Br2CLa2 (space group #166) was studied in HSE06+D3, where its formation energy from the elements equals -1.34 eV atom⁻¹.
CaIn2Pb (space group P4/mmm) was studied in r²SCAN, from the optical spectrum, where its free-carrier plasma frequency ωp equals 7.85 eV.
the hafnium tungsten boride HfWB2 (space group #38) was studied in DFT (PBEsol), where its theoretical density equals 14.21 g/cc and its density of states at the Fermi energy equals 0.17 per eV per atom.
MgIrAl2 intermetallic (space group #63) was studied in DFT (PBEsol), where its formation energy from the elements equals -0.55 eV atom⁻¹.
F6NOP (space group #146) was studied in BSE on r²SCAN, where its nitrogen K-edge XANES linear dichroic signal equals 26.082 Mb and its E_CBM − E_peak for the first N K-edge XANES peak (BSE) equals 9.3 eV.
the mercury gallium sulfide HgGa2S4 (space group #227) was studied in r2SCAN meta-GGA, where its magnetic moment per atom equals 0.00 Bohr magnetons per atom.
Ag2Nb4O11 (space group Cmm2) was studied in G₀W₀@r²SCAN, where its smallest vertical quasi-particle gap at the G₀W₀ level with an r²SCAN reference equals 3.96 eV and its energy of the minimum direct gap above Eg in r²SCAN-based G₀W₀ equals 0.79 eV. Experiment gives Ag2Nb4O11 (R3c) a smallest direct gap of 3.3 eV (powder, UV-visible diffuse reflectance).
the lithium palladium fluoride Li2PdF4 (space group #2) was studied in r²SCAN, of the electrons alone, at long wavelengths, where its refractive index equals 1.530 and its birefringence Δn equals 0.165.